First-principles data

Calculations on Y$_4$H$_{11}$F (Cm, no. 8) (in the unit cell of La$_4$H$_{11}$F) with HSE06 (remark: doubtful: a control may not isolate what it is meant to, or may not be quite as described) yield a calculated E$_g$ (direct) of 2.220 eV.
Calculations on PtZrS$_4$ (P2/m, no. 10) (+2% biaxial strain in (100), no Poisson relaxation) with rev-vdW-DF2 yield a calculated E$_g$ (direct) of 0.865 eV.
Calculations on TaScN$_2$O (Fmmm, no. 69) with HSE06 yield a calculated E$_g$ (direct) of 1.857 eV and a hole effective mass (harmonic mean over directions) of 0.401 m₀.
With HSE06, we obtain for GaAl$_5$N$_5$As (P1, no. 1) a calculated E$_g$ (direct) of 1.983 eV and a hole effective mass (harmonic mean over directions) of 0.725 m₀.
Calculations on W$_4$MgCa$_3$O$_{16}$ (C2, no. 5) with HSE06 yield a calculated E$_g$ (direct) of 4.932 eV.
With r2SCAN+D3(BJ), we obtain for C$_{10}$H$_{15}$N$_3$O$_8$ (P1, no. 1) (at a pressure of 2 GPa) a calculated E$_g$ (direct) of 4.645 eV.
With HSE06, we obtain for Sc$_4$Ba$_3$O$_9$ (R$\bar{3}$, no. 148) ((0001) biaxial strain, ε = -3%) a calculated E$_g$ (direct) of 5.208 eV.
Calculations on HF (Fm-3m) (at 1.5 GPa) with HSE12 yield a calculated E$_g$ (direct) of 5.745 eV and a median ħω of optical transitions of 11.11 eV.
Calculations on ordered W$_{0.5}$Mo$_{0.5}$S$_{0.5}$Se$_{1.5}$ (Pm, no. 6) (+1.6% strain along the [010] axis, no transverse cell relaxation) with PBE0@PBE yield a calculated E$_g$ (direct) of 2.436 eV.
Calculations on double perovskite TaLa$_2$LiO$_6$ (at a pressure of 6 GPa) with HSE06 yield a calculated E$_g$ (direct) of 5.657 eV.
Calculations on Cd$_2$LuYP$_2$O$_2$ (P2/m, no. 10) with HSE06 yield a calculated E$_g$ (direct) of 1.494 eV and a median ħω of optical transitions of 5.255 eV.
With HSE06, we obtain for BN (P$\bar{6}$m2, no. 187) (under uniaxial strain of +2% in the [1$\bar{1}$00] direction) a calculated E$_g$ (direct) of 5.769 eV. In experiments on BN (hexagonal (layered), P63/mmc), the smallest direct gap is 6.42 eV (film, 300 K, photocurrent excitation spectroscopy).
With HSE06, we obtain for Pb$_3$MgSe$_3$Te (Pmm2, no. 25) a calculated E$_g$ (direct) of 0.633 eV and a median ħω of optical transitions of 3.155 eV.
With HSE06@PBE, we obtain for ordered Pb$_2$Bi$_2$Se$_{2.5}$Te$_{2.5}$ (Pm, no. 6) ((001) biaxial strain, ε = +0.8%) a calculated E$_g$ (direct) of 0.987 eV.
With HSE06, we obtain for CuScSeTe (R3m) (-1.5% uniaxial strain along [11-20]) a calculated E$_g$ (direct) of 1.569 eV.
With HSE06+D3, we obtain for XeF$_4$ (I4/m, no. 87) a calculated E$_g$ (direct) of 5.395 eV.
Calculations on ordered RbO$_4$I$_{0.5}$Br$_{0.5}$ (I$\bar{4}$m2, no. 119) with r²SCAN yield a calculated E$_g$ (direct) of 3.183 eV.
With PBE0, we obtain for LiAlSiGeO6 (P2) (+1% biaxial strain in the (010) plane) a calculated E$_g$ (direct) of 7.179 eV.
Calculations on GaZnAsS (R3m, no. 160) ((0001) biaxial strain, ε = -1.6%) with r2SCANh yield a calculated E$_g$ (direct) of 1.943 eV.
Calculations on As$_2$S$_2$Se (R3m, no. 160) ((0001) biaxial strain, ε = +0.5%) with HSE06+D3 yield a calculated E$_g$ (direct) of 1.221 eV, a hole effective mass (harmonic mean over directions) of 0.475 m₀, an energy relative to the unstrained structure of 0.498 meV per atom and a mean in-plane stress (negative in compression) of 0.778 GPa.
With GW (G0W0 from HSE06), we obtain for Mg3SnSi2O8 (C2/m) a calculated E$_g$ (direct) of 4.610 eV.
Calculations on BaMgAg2V2O8 (P-3) (+1.6% uniaxial strain along [0001]) with PBE0 yield a calculated E$_g$ (direct) of 5.375 eV.
Calculations on C5H5Cl3GaN (P21/c) with LDA yield a calculated E$_g$ (direct) of 3.793 eV.
With HISS, we obtain for C$_{15}$H$_{15}$N$_3$O$_2$ (P$\bar{1}$, no. 2) (at a pressure of 2 GPa) a calculated E$_g$ (direct) of 2.210 eV and a hole effective mass (harmonic mean over directions) of 2.026 m₀.
With PBEsol, we obtain for Ga6PAs5 (C2) (+3% uniaxial strain along [100]) a calculated E$_g$ (direct) of 0.442 eV.
Calculations on HfAl2F8 (C2/m) (-2% biaxial strain in the (010) plane) with DD-PBE0 yield a calculated E$_g$ (direct) of 5.826 eV.
Calculations on 21H-SiC with LDA yield a calculated E$_g$ (direct) of 2.692 eV. When SiC (3C, F-43m) is measured, the smallest direct gap is 6.0 eV (298 K).
With HSE06+D3(BJ), we obtain for P$_4$SeO$_7$ (P$\bar{1}$, no. 2) (at a pressure of 2 GPa) a calculated E$_g$ (direct) of 4.237 eV.
With vdW-DF2, we obtain for Bi$_2$Te$_3$ (C2/m, no. 12) a calculated E$_g$ (direct) of 0.534 eV. When Bi2Te3 (R-3m) is measured, the smallest direct gap is 0.18 eV.
With PBEsol, we obtain for BaCaNH (P63mc) a calculated E$_g$ (direct) of 1.882 eV.
With DD-RSH-CAM, we obtain for LuAsO$_4$ (P2$_1$/c, no. 14) a calculated E$_g$ (direct) of 5.624 eV.
Calculations on COSe (R3m, no. 160) (in the unit cell of COS) with DD-r2SCANH yield a calculated E$_g$ (direct) of 7.106 eV.